First-principles data

ZnCdTe2 (R3m, no. 160) / Stillinger-Weber (force field) / volume 31 Å³ per atom
BeK4PAs (R3m, no. 160) / PET-MAD-S 1.6 (machine-learned potential) / volume 33 Å³ per atom
rhombohedral elemental antimony (R-3m, no. 166) / r²SCAN / volume 32 Å³ per atom [lab value: volume = 30.21 Å³/atom (299 K, diffraction)]
SiAl5 (C2/m) / SevenNet-0 (machine-learned potential) / volume 16 Å³ per atom
Bi2TeSe (P3m1, no. 156), under uniaxial strain of -1.5% in the [1-100] direction / PET-MAD-S 1.6+D3(BJ) (machine-learned potential) / volume 32 Å³ per atom
ZrSiO4 (I41/amd), +0.75% uniaxial strain along [001] / PBEsol / volume 11 Å³ per atom [lab value: unstrained ZrSiO4 (I41/amd): volume = 10.94 Å³/atom (diffraction)]
PbZrBa2O6 (I4/m, no. 87), (001) plane strained biaxially by +1.6% / PBEsol / volume 15 Å³ per atom
SnIn2Au3 (C2/m, no. 12) / PET-OMat-S (machine-learned potential) / volume 23 Å³ per atom
PbSi5C5Sn (P3m1, no. 156), external pressure of 2 GPa / rev-vdW-DF2 / volume 13 Å³ per atom
AlScInLaO6 (I-4, no. 82) / SevenNet-l3i5 (machine-learned potential) / volume 12 Å³ per atom
In2GaAlO6 (Cm) / PBE / volume 12 Å³ per atom
SiGe (P3m1) / PET-MAD-S 1.6 (machine-learned potential) / volume 21 Å³ per atom